Within DD-r²SCANH, NaHS [Pmc21] is found to have a median energy of the optical transitions of 10.61 eV.
Within MACE-MPA-0 (machine-learned potential), Ag2In2SeTe3 [C2] is found to have an elastic Debye temperature of 151.0 K.
A neutral Au-on-Pd antisite defect (4-fold site) in La2Pd3AuAs4 [P-4m2] (cell size N_atoms = 30) was studied in HSE, where its density of states within about 0.4 eV of the Fermi level equals 0.284 states/eV per atom.
Within WC, CaTaNO2 [I4/mcm] is found to have a theoretical band gap of 1.07 eV. As measured, CaTaNO2 (orthorhombic perovskite, Pnma) has a band gap of 2.4 eV (powder, diffuse reflectance).
A Pb substitutional on Al in Zn2AlNO2 [Cmc21] (1-in-6 replacement) was studied in GGA-PBEsol, where its substitution energy equals 6.07 eV.
Within EAM (force field), Co2Cu2Al [R-3m] (remark: without LO-TO splitting) is found to have a highest zone-center phonon of 296 cm⁻¹.
Within DFT-LDA, In3Ga2AlAs6 [Pmm2] is found to have a theoretical gap between filled and empty levels of 0.000 eV.
The (110) surface of Nb5Pt4Cu [P4/mmm] (7.9 Å film) was studied in SG4 (remark: doubtful), where its density of states within about 0.2 eV of the Fermi level equals 1.095 states/eV per atom.
Within HSE, the (001) surface plane of KAlS2 [C2/c] (10.1 Å thick film) is found to have an ionization energy of 6.34 eV.
Within PET-OMAD-S (machine-learned potential), the (11-20) surface plane of BaZrP2 [R-3m] (9.8 Å thick film) is found to have a surface energy of 0.88 J/m².
The (100) surface of CsNa2TaS4 [I-42m] (3.6 Å film) was studied in HSE, where its surface energy equals 0.24 J/m².
Within rev-vdW-DF2, a (001) film of Ir2Rh (about 11 Å thick, with Au for the outermost Rh) is found to have a theoretical band gap of 0.00 eV.
A sheet of GaSF [R3m] (2 layers) was studied in HSE06+BSE, where its binding energy of the lowest direct exciton equals 0.564 eV.
Within GGA-PBEsol, the (110) surface of Sr2Pb [Pnma] (9.1 Å film) is found to have a mean distance to the nearest neighbour of 3.275 Å, a distance between the film's outermost nuclei of 8.066 Å and a shortest distance between two atoms of 3.166 Å.
Within HSEsol+SOC, Ta2Nb2Ir [Fmmm] is found to have a theoretical band gap of 0.00 eV.
Within GGA-PBEsol, a neutral Sn monovacancy in Sc6Sn2O [Fm-3m] (36-atom supercell, elemental reference states) is found to have a formation energy of 3.85 eV.
Within HSE, Au3Sn4 [C2/m] is found to have a theoretical band gap of 0.00 eV.
Within HISS, the (110) surface of half-Heusler MgPdSb [F-43m] (6.6 Å film) (remark: doubtful: it includes the strain energy of another functional's geometry) is found to have a surface energy of 1.01 J/m².
A Se substitutional on Mg in B8 MgTe (1-in-24 replacement) was studied in GGA-PBEsol, where its theoretical widest gap near the Fermi level equals 0.573 eV and its theoretical gap between filled and empty levels equals 0.573 eV. In experiments on undoped MgTe (phase not stated), the band gap is 3.6 eV.
Within r²SCAN-L, Sn substituting for Ge in SrAuCuGe2 [I-4m2] (1 in 10) is found to have a density of states within about 0.4 eV of the Fermi level of 0.333 states/eV per atom.
Within HSE, the (110) surface plane of PtCuAl [F-43m] (10.2 Å thick film) (remark: doubtful: it includes the strain energy of another functional's geometry) is found to have a surface energy of 1.12 J/m².
Within GGA-PBEsol, Cd substituting for V in VPd3 [Pm-3m] (1 in 8) is found to have a substitution energy of -0.66 eV.
Within r²SCAN+rVV10, the (100) surface of MnPt2Cu6 [C2/m] (10.5 Å film) (remark: not the ground state) is found to have a theoretical band gap of 0.00 eV.
Within GGA-PBEsol, LaSc3N2O3 [Cm] is found to have a formation energy of -2.61 eV per atom.
Within r²SCAN+D3(BJ), a Sn substitutional on Sb (site 2 of 7) in Al8AsSb7 [P3m1] (1-in-21 replacement) is found to have a substitution energy of 1.36 eV.
Within DFT-LDA, the (10-10) surface plane of RhZn2Al6 [P-62m] (18.4 Å thick film) (remark: doubtful: it includes the strain energy of another functional's geometry) is found to have a surface energy of 1.25 J/m².
Co8Sn [I4/mmm] was studied in GGA-PBEsol, where its elastic constant C13 equals 161.6 GPa, its elastic constant C33 equals 293.0 GPa, its elastic constant C44 equals 127.4 GPa, its largest spin moment on one atom equals 1.476 μB, its Poisson's ratio (Hill average) equals 0.304 and its longitudinal speed of sound in a polycrystal equals 5.843 km/s.
KSrBi [P4/nmm] was studied in B1WC, where its theoretical band gap equals 1.39 eV.
A C substitutional on N in Ti5Ge3N [P63/mcm] (1-in-4 replacement) was studied in HSE (remark: doubtful: it includes the strain energy of another functional's geometry), where its substitution energy equals 1.67 eV.
The (110) surface plane of HfAgCuIn [F-43m] (13.8 Å thick film) was studied in optB88-vdW, where its theoretical band gap equals 0.00 eV.
Within PET-OMAD-S (machine-learned potential), LaRh2P2 [I4/mmm] is found to have a shear modulus (Hill average) of 55.97 GPa, a Young's modulus (Hill average) of 149.5 GPa, an elastic constant C11 of 206.3 GPa, an elastic constant C12 of 113.0 GPa, an elastic constant C13 of 123.7 GPa and an elastic constant C33 of 240.9 GPa.
The (001) surface plane of MgSnSi2O6 [C2/c] (10.3 Å thick film) was studied in GGA-PBEsol, where its ionization energy equals 5.89 eV.